Task: estimate the DFT-PBEsol result for Si5C (Imm2).
Answer: density of states within about 0.4 eV of the Fermi level 0.086 states/eV per atom

Q: What does DFT-PBE give for In2Ga2AsSb3 (#160)?
A: The density of states within about 0.4 eV of the Fermi level is 0.094 states/eV per atom.

Q: What does rev-vdW-DF2 give for TaWSe4 (#187)?
A: The density of states within about 0.4 eV of the Fermi level is 0.373 states/eV per atom.

Task: estimate the WC result for a Pt_Sc^{0} center in CaScPt4 (#216) (24-atom cell).
Answer: density of states within about 0.4 eV of the Fermi level 0.661 states/eV per atom

Task: estimate the DFT-PBEsol result for a P_C center (next to 3 Hf and 3 Ti) in Hf3TiC4 (#166) (1 in 16).
Answer: density of states within about 0.4 eV of the Fermi level 0.179 states/eV per atom

Q: What does DFT (r2SCAN) give for NiSi2 (#225) (remark: doubtful)?
A: The density of states within about 0.4 eV of the Fermi level is 0.257 states/eV per atom.

Task: estimate the DFT (r2SCAN) result for a V_C^{0} center in Nb2GaC MAX phase (#194) (32-atom cell).
Answer: density of states within about 0.4 eV of the Fermi level 0.443 states/eV per atom

Q: What does DFT (r2SCAN) give for a Ti_Ta center in Ta2V3Mn (#166) (25% Ti)?
A: The density of states within about 0.4 eV of the Fermi level is 0.563 states/eV per atom.

Task: estimate the DFT-PBE result for a V_Pd^{0} center in L12 Pd3Pt (32-atom cell) (remark: doubtful).
Answer: density of states within about 0.4 eV of the Fermi level 1.583 states/eV per atom

Q: What does PBE+rVV10L give for an I_Se center (site 3 of 3) in Pt2SSe3 (#156) (16.7% I)?
A: The density of states within about 0.4 eV of the Fermi level is 0.355 states/eV per atom.

Task: estimate the DFT (r2SCAN) result for Si2CGe (#160).
Answer: density of states within about 0.4 eV of the Fermi level 0.081 states/eV per atom

Task: estimate the r2SCAN+D3(BJ) result for PtTe2 (#164).
Answer: density of states within about 0.4 eV of the Fermi level 0.347 states/eV per atom

Task: estimate the DFT (LDA) result for a V_O^{0} center in Zr3O (#182) (24-atom cell).
Answer: density of states within about 0.4 eV of the Fermi level 0.768 states/eV per atom

Q: What does DFT (r2SCAN) give for an ultrathin sheet of VCr2SeSTe4?
A: The density of states within about 0.4 eV of the Fermi level is 0.542 states/eV per atom, the spin polarisation near the Fermi level is 15.96 % and the largest spin moment on one atom is 2.428 μB.

Task: estimate the DFT (r2SCAN) result for a Bi_Sn center (site 2 of 2) in PdAuSn8 (#5) (1 in 24).
Answer: density of states within about 0.4 eV of the Fermi level 0.390 states/eV per atom

Q: What does rev-vdW-DF2 give for Nb4AsP3 (#5)?
A: The density of states within about 0.4 eV of the Fermi level is 0.289 states/eV per atom.

Q: What does BLYP give for an O_i^{0} center in Mo3CrN4 (#164) (32-atom cell)?
A: The density of states within about 0.4 eV of the Fermi level is 0.439 states/eV per atom, the spin polarisation near the Fermi level is 3.79 %, the net spin moment of the cell is 0.269 μB and the largest spin moment on one atom is 1.698 μB.

Q: What does DFT (LDA) give for α-Sn?
A: The density of states within about 0.4 eV of the Fermi level is 0.052 states/eV per atom, the shear modulus (Hill average) is 27.54 GPa, the Young's modulus (Hill average) is 68.80 GPa, the elastic constant C11 is 72.18 GPa, the elastic constant C12 is 32.41 GPa and the elastic constant C44 is 34.26 GPa.
Measurements on Sn (Fd-3m) find a C11 of 69 GPa (semiconducting form), a C12 of 29.3 GPa (inelastic neutron scattering) and a C44 of 36 GPa (gray tin (α), single crystal). Measurements on Sn (I41/amd) find a Young's modulus of 55 GPa (298 K). Measurements on Sn (tetragonal, I41/amd) find a shear modulus of 18.4 GPa.

Task: estimate the DFT-PBEsol result for Hf3Nb2C5 (#166).
Answer: density of states within about 0.4 eV of the Fermi level 0.277 states/eV per atom, shear modulus (Hill average) 205.9 GPa, Young's modulus (Hill average) 495.6 GPa, elastic constant C11 544.0 GPa, elastic constant C12 133.0 GPa and elastic constant C13 158.2 GPa

Q: What does SCAN give for PdFe (#166)?
A: The density of states within about 0.4 eV of the Fermi level is 0.823 states/eV per atom, the spin polarisation near the Fermi level is -67.65 % and the largest spin moment on one atom is 3.131 μB.
In the lab, PdFe (CuAu type, P4/mmm) shows an ordered moment of 2.9 μB (for Fe, ordered state).

Q: What does DFT-PBEsol give for TaSi5Ge6 (#115)?
A: The density of states within about 0.4 eV of the Fermi level is 0.332 states/eV per atom.

Q: What does DFT-PBE give for a Sn_Ti center in Ti (#225) (1 in 27)?
A: The density of states within about 0.4 eV of the Fermi level is 1.574 states/eV per atom.

Task: estimate the DFT (r2SCAN) result for a neutral N vacancy (next to 4 Hf and 2 Ti) in HfTi2N3 (I4/mmm) (30-atom cell).
Answer: density of states within about 0.4 eV of the Fermi level 0.389 states/eV per atom

Q: What does r2SCAN+D3(BJ) give for TiSnSSe3 (Pm)?
A: The density of states within about 0.4 eV of the Fermi level is 0.208 states/eV per atom.

Q: What does DFT-PBEsol give for a V_Au^{0} center (next to 10 Au and 2 Ga) in Au5Ga (#155) (24-atom cell)?
A: The density of states within about 0.4 eV of the Fermi level is 0.347 states/eV per atom.

Q: What does DFT-PBEsol give for a V_Mg^{0} center (site 2 of 4) in Mg7La (#123) (under +2% of biaxial strain in the (001) plane, 64-atom cell)?
A: The density of states within about 0.4 eV of the Fermi level is 0.568 states/eV per atom.

Task: estimate the optB88-vdW result for TaPtSe4 (C2/c).
Answer: density of states within about 0.4 eV of the Fermi level 0.501 states/eV per atom

Q: What does rev-vdW-DF2 give for a V_Ge^{0} center in TaGe2 (#153) (27-atom cell)?
A: The density of states within about 0.4 eV of the Fermi level is 0.330 states/eV per atom.

Q: What does DFT-PBE give for an Ag_Hg center in HgMnO3 (#221) (25% Ag) (remark: doubtful)?
A: The density of states within about 0.4 eV of the Fermi level is 0.462 states/eV per atom and the spin polarisation near the Fermi level is 62.97 %.

Q: What does DFT-PBEsol give for TiAs2 (#58)?
A: The density of states within about 0.4 eV of the Fermi level is 0.291 states/eV per atom.

Q: What does rev-vdW-DF2 give for a Zn_Si center (next to 4 Ge, 4 Mo, 1 Si and 1 W) in WMoGeSi3 (#99) (under +2% of biaxial strain in the (001) plane, 8.33% Zn)?
A: The density of states within about 0.4 eV of the Fermi level is 0.270 states/eV per atom.

Task: estimate the DFT-PBEsol result for Ag4CuAl5 (P-6m2).
Answer: density of states within about 0.4 eV of the Fermi level 0.266 states/eV per atom